With PBEsol, we obtain for MnSi2 in P4/mmm a DOS within ~0.2 eV of EF of 0.611 states/eV per atom, an average Fermi velocity of 5.054 10⁵ m/s, a GH of 102.0 GPa, an E_VRH of 256.7 GPa, an elastic stiffness coefficient c11 of 351.1 GPa and an elastic stiffness coefficient c12 of 40.97 GPa.
With PBEsol, we obtain for Rb2KNbO4 in I-42m (remark: without LO-TO splitting) a highest Γ-point phonon frequency of 783 1/cm.
With vdW-DF-cx, we obtain for orthorhombic NbHfB2 in Amm2, #38 (keeping the NbMoB2 lattice) a theoretical E_gap of 0.00 eV.
With MS1, we obtain for NiAs-type magnesium sulfide a mean atomic volume of 17.7 Å³/atom. In the lab, MgS (Fm-3m) shows a volume of 17.61 Å³/atom (diffraction).
With r²SCAN, we obtain for Cu2InGa4 in C2/m (+1.5% biaxial strain in the (100) plane) a unit cell dimension a of 8.145 Å, a b of 5.183 Å, a unit-cell edge length c of 6.221 Å, a ρ_calc of 7.048 g cm⁻³, an average distance from each atom to its closest neighbor of 2.540 Å and a d_min(Ga–first shell) of 2.479 Å.
Calculations on tetragonal Ag2AlGaS4 in I-42m, #121 with PBEsol (remark: doubtful) yield an average high-frequency dielectric constant of 6.748 and a n∞ (orientational average) of 2.598.
With HSE06, we obtain for tetragonal Fe6GaIn in P4/mmm, #123 (keeping the Fe6GaAl lattice) (remark: doubtful: it relaxed to a cell whose proportions differ from the given one's by over 8%) a theoretical E_gap of 0.00 eV.
Calculations on Cu2Sb-type MnAlGe in P4/nmm with r²SCAN (remark: doubtful) yield a mean atomic volume of 14.8 Å³/atom. When it is measured, the volume is 15.15 Å³/atom (diffraction).
With LDA+U, we obtain for CaFeSi2O6 in C2/c (spins ferromagnetic) a maximum local spin moment of 3.608 μ_B.
With vdW-DF2, we obtain for tetragonal uranium nitride bromide in P4/nmm, #129 (remark: doubtful) a DOS within ~0.2 eV of EF of 1.099 states/eV per atom and a spin polarization around the Fermi energy of 100 %.
With PBEsol, we obtain for tetragonal Zr3Au2In in P4/mmm, #123 (+2% strain applied along the [001] axis) a DOS within ~0.2 eV of EF of 0.851 states/eV per atom and a σ (uniaxial, tension positive) of 1.113 GPa.
With B3PW91, we obtain for orthorhombic BeCu2GeS4 in Aem2, #39 a median ħω of optical transitions of 7.060 eV.
With PET-OMAD-S+D3(BJ) (machine-learned potential), we obtain for rhombohedral Rh4BiP3S4 in R3, #146 a mean atomic volume of 15.5 Å³/atom.
With PBEsol, we obtain for hexagonal NbAu2 in P6/mmm, #191 ((0001)-plane biaxial strain: +3%) a theoretical E_gap of 0.00 eV.
Calculations on rhombohedral Cd2Zn5Te7 in R3m, #160 ((0001)-plane biaxial strain: +1%) with r²SCAN yield a unit cell dimension a of 4.447 Å, a unit-cell edge length c of 75.57 Å, a ρ_calc of 5.562 g cm⁻³, an average distance from each atom to its closest neighbor of 2.675 Å, a d_min(Te–first shell) of 2.643 Å and a maximum first-shell bond length around tellurium of 2.825 Å.
Calculations on cubic calcium fluoride in Fm-3m, #225 with SCAN+rVV10 yield an effective mass of electrons of 0.56 m_0.